Simulation summary

DFT-PBEsol gives Pt3ZnO6 [Cmmm] (+0.5% uniaxial strain along [100]) a volume of 11.2 Å³ per atom.

DFT-PBE predicts that As2In5PSb2 [Imm2] has a volume of 31.5 Å³ per atom.

optB88-vdW gives HfI2P2Sn [Pm] a volume of 30.7 Å³ per atom.

DFT (LDA) gives Zn6SeS2Te3 [P31m] a volume of 23.8 Å³ per atom.

In the lab, unstrained GdTiGe (I4/mmm) shows a volume of 21.43 Å³/atom (diffraction). PET-OMat-S (machine-learned potential) predicts that GdTiGe [I4/mmm] (-3% biaxial strain in the (001) plane) has a volume of 20.8 Å³ per atom.

Experiment gives unstrained NiO (Fm-3m) a volume of 9.12 Å³/atom (diffraction). DFT-PBEsol gives nickel oxide (NiO) [R-3m] (under uniaxial strain of +1.2% in the [0001] direction) a volume of 8.8 Å³ per atom.

PET-OMat-S (machine-learned potential) predicts that Co2FePt [C2/m] has a volume of 12.8 Å³ per atom.

DFT-r2SCAN gives GaAlP2 [P-4m2] (at 4.5 GPa) a volume of 19.5 Å³ per atom.

Measurements on FePt3 (Pm-3m) find a volume of 14.42 Å³/atom (diffraction). SevenNet-0 (machine-learned potential) predicts that isoferroplatinum (FePt3) (remark: not the ground state) has a volume of 14.6 Å³ per atom.

DFT-r2SCAN predicts that Li2TaNbO6 [C2] (-0.75% biaxial strain in the (001) plane) has a volume of 11.8 Å³ per atom.

DFT (LDA) gives Hg2AsBr [R3m] a volume of 30.0 Å³ per atom.

PET-OMat-S+D3(BJ) (machine-learned potential) gives B6N7Sc [Fmm2] a volume of 9.2 Å³ per atom.

DFT-PBEsol gives C6Nb5 [P63/mcm] a volume of 11.7 Å³ per atom.

DFT (LDA) gives Sc4InN5 [C2/m] a volume of 11.2 Å³ per atom.

MACE-MPA-0 (machine-learned potential) gives CoGaInLa [Cmmm] a volume of 22.0 Å³ per atom.

DFT-PBE predicts that AgCs2F6Y [Fm-3m] has a volume of 20.7 Å³ per atom.

PET-OMat-S (machine-learned potential) gives Al3N2P [P3m1] a volume of 13.4 Å³ per atom.

DFT-PBEsol gives Al2GaInO6 [R3] (under uniaxial strain of -2% in the [0001] direction) a volume of 9.7 Å³ per atom.

PET-OMat-S (machine-learned potential) predicts that GeSi5VW2 [I4mm] has a volume of 13.7 Å³ per atom.

DFT-PBEsol gives C2TaTi [R-3m] (under uniaxial strain of -1% in the [0001] direction) a volume of 10.4 Å³ per atom.

DFT-PBE predicts that scandium niobate (ScNbO4) [P-4m2] (at 10 GPa) has a volume of 10.2 Å³ per atom.

DFT-r2SCAN predicts that Ge3N8SiZn4 [P1] has a volume of 11.7 Å³ per atom.

PW91 predicts that Zn3Bi2 [Pn-3m] has a volume of 28.0 Å³ per atom.

PET-OMAD-S (machine-learned potential) predicts that I3NaPb [Pm-3m] has a volume of 47.8 Å³ per atom.